Simulation summary

Bi2Sb2Se3Te3 [Cm], -3% biaxial strain in the (001) plane by PBE+D3(BJ) => cell length a 19.11 Å, cell length b 4.072 Å, unit-cell parameter c 7.468 Å, volumetric mass density 7.359 g cm⁻³, mean nearest-neighbour (NN) spacing 2.906 Å, smallest first-neighbour distance of bismuth 2.921 Å
In$_2$Ga$_3$Sb$_5$ [Imm2] by GGA-PBEsol => mean atomic volume 30.9 Å³ per atom
GaAlNAs [P3m1] by r²SCAN => near-Fermi-level density of states (DOS, window half-width ≈ 0.2 eV) 0.114 states/eV per atom
ZrGeO$_4$ [I$\bar{4}$m2], +1.5% biaxial strain parallel to (110) by r²SCAN => mean atomic volume 12.6 Å³ per atom; vs experimental value: unstrained ZrGeO4 (I41/a): volume 10.41 Å³/atom (diffraction)